First-principles data

AlI₃ in P2₁/c; r2SCAN+rVV10; average volume per atom 41 Å³/atom [lab value: volume 41.17 Å³/atom (diffraction)]